Crystal & Space group & Method & Spin moment of Cr [μB] & measured \\
\hline
AlB2-type CrB2 & P6/mmm & RPBE & 1.37 & ordered moment 0.5 μB (hexagonal C32 (AlB2-type), single crystal, for Cr, neutron scattering) \\
C$_6$Cr$_{23}$ & Fm$\bar{3}$m, No. 225 & r²SCAN+D4 & 2.21 & - \\
chromium germanium carbide MAX phase & - & r²SCAN+D3 & 1.79 & - \\
Cr$_2$K$_3$P$_3$S$_{12}$ & P2$_1$/c, No. 14 & r²SCAN+D3 & 2.72 & - \\